First-principles data

| Formula | Symmetry | experimental value | Theory | Volume [Å3/atom] |
|---|---|---|---|---|
| Hg3Te2Br2 | I213, No. 199 | volume = 31.01 Å³/atom (diffraction) | r²SCAN+D3 | 32 |